DFT results

formula & space group & case & theory & remark & result & expt. \\
\hline
ordered Hf$_{0.5}$Zr$_{0.5}$O$_{2}$ & Pmmn, no. 59 & uniaxial strain ε = +0.5% along [100] & PBE & - & largest Hf–ligand distance in the first coordination shell 2.071 angstrom; mean ε$_{trans}$ -0.171 % & - \\
π-phase Al$_{9}$FeMg$_{3}$Si$_{5}$ & - & - & PBE & - & V/N 16.6 Å^3/atom & volume = 16.80 Å³/atom (diffraction) \\
cotunnite (PbCl2) & Pnma & +1.6% uniaxial strain along [100], other dimensions held & SevenNet-l3i5 (machine-learned potential) & - & strain energy per atom 0.602 meV atom⁻¹; uniaxial normal stress (compression negative) 0.419 GPa & - \\
cuprite dicopper oxide & - & - & revPBE & - & V/N 13.7 Å^3/atom & volume = 12.96 Å³/atom (diffraction) \\
K$_{2}$O$_{3}$Sn$_{2}$ & I2$_{1}$3, no. 199 & ε$_{biax}$ = +1.6% in the (111) plane & PET-MAD-S 1.6 (machine-learned potential) & - & V/N 21.3 Å^3/atom & unstrained K2O3Sn2 (R-3m): volume = 21.28 Å³/atom (diffraction) \\
ordered Ge$_{0.25}$Si$_{0.75}$ & P3m1, no. 156 & external pressure of 4 GPa & PBEsol & - & V/N 19.9 Å^3/atom & - \\
Mn$_{2}$Ni$_{4}$SiZn & R-3m, no. 166 & - & SevenNet-l3i5 (machine-learned potential) & - & incompressibility 146 GPa & - \\
orthorhombic perovskite barium plumbate & - & - & r²SCAN & - & electron band mass 0.54 mₑ & - \\
K$_{6}$MnO$_{4}$ & P6$_{3}$mc, no. 186 & AFM stacking of FM (0001) layers & PBE+U & - & largest atomic spin magnetic moment 4.413 μ_B & - \\
Si$_{12}$TiV$_{4}$Zr & P2, no. 3 & - & vdW-DF-cx & - & V/N 13.6 Å^3/atom & - \\
monoclinic HfO2 & P21/c & +1% biaxial strain in the (010) plane, other dimensions held & HSE06@PBE & - & calculated E$_{gap}$ 5.87 eV & unstrained HfO2 (P21/c): band gap = 5.9 eV \\
MgO$_{4}$SiZn & Imma, no. 74 & uniaxial strain ε = -2.4% along [010] & r²SCAN & - & largest Mg–ligand distance in the first coordination shell 2.077 angstrom; mean ε$_{trans}$ 0.694 % & - \\
AsIn$_{3}$P$_{2}$ & C222$_{1}$, no. 20 & - & MS2 & - & reciprocal of the direction-averaged inverse hole effective mass 0.099 mₑ & - \\
AgIn & P-6m2, no. 187 & - & PBE & - & length of lattice vector a 3.248 angstrom; cell parameter along the c axis 4.686 angstrom; theoretical density 8.638 g cm⁻³; mean nearest-neighbor separation 3.001 angstrom; minimum first-shell distance around Ag 3.001 angstrom; largest Ag–ligand distance in the first coordination shell 3.248 angstrom & - \\
Ca$_{2}$O$_{3}$Zn & Immm, no. 71 & - & PBE & - & theoretical density 4.181 g cm⁻³; mean nearest-neighbor separation 2.270 angstrom; length of lattice vector a 3.294 angstrom; lattice parameter b 4.760 angstrom; cell parameter along the c axis 9.807 angstrom; mean distance between the calcium site and the 6 closest atoms 2.370 angstrom & - \\
TiSn3S8 & R-3m & - & PET-MAD-S 1.6 (machine-learned potential) & - & V/N 22.9 Å^3/atom & - \\
GeSeSn$_{2}$Te$_{2}$ & P-3m1, no. 164 & - & optB88-vdW & without LO-TO splitting & highest phonon wavenumber at q = 0 (without LO–TO splitting) 148 1/cm & - \\
Ag$_{5}$Ni$_{4}$Sn$_{3}$ & P3m1, no. 156 & external pressure of 3 GPa & PBEsol & - & length of lattice vector a 4.395 angstrom; cell parameter along the c axis 10.94 angstrom; theoretical density 10.25 g cm⁻³; mean nearest-neighbor separation 2.603 angstrom; minimum first-shell distance around Ag 2.580 angstrom; largest Ag–ligand distance in the first coordination shell 3.434 angstrom & - \\
AlGa$_{3}$In$_{2}$Sb$_{6}$ & Pmm2, no. 25 & ε$_{biax}$ = -1.2% in the (100) plane & PBEsol & - & V/N 30.2 Å^3/atom & - \\
BGa$_{2}$Sb$_{3}$ & P3m1, no. 156 & - & PET-MAD-S 1.6 (machine-learned potential) & - & C$_{44}$ 35.14 GPa; Poisson's ratio (Voigt–Reuss–Hill average) 0.240; empirically estimated Vickers hardness 5.746 GPa; longitudinal sound speed in the polycrystalline material 4.423 km s⁻¹; transverse sound velocity v$_{t}$ of the polycrystalline aggregate 2.587 km s⁻¹; elastic-constant Debye temperature T$_{D}$ 291.7 K & - \\
tetragonal stannous oxide & - & +3% (001) biaxial strain, out-of-plane dimension fixed & LDA & - & lowest zone-center optical phonon frequency (negative if imaginary) 112.1 1/cm & - \\
ordered SnS$_{1.25}$Se$_{0.75}$ & Cm, no. 8 & uniaxial strain ε = -1.6% along [100] & PBEsol & doubtful & reciprocal of the direction-averaged inverse hole effective mass 0.554 mₑ & - \\
Al2PSb & R3m & -2.4% biaxial strain in the (11-20) plane, other dimensions held & PBEsol & without LO-TO splitting & highest phonon wavenumber at q = 0 (without LO–TO splitting) 441 1/cm & - \\
ordered Mg$_{0.75}$Hg$_{0.25}$ & Pm-3m, no. 221 & - & PET-OMAD-S (machine-learned potential) & - & incompressibility 52 GPa & - \\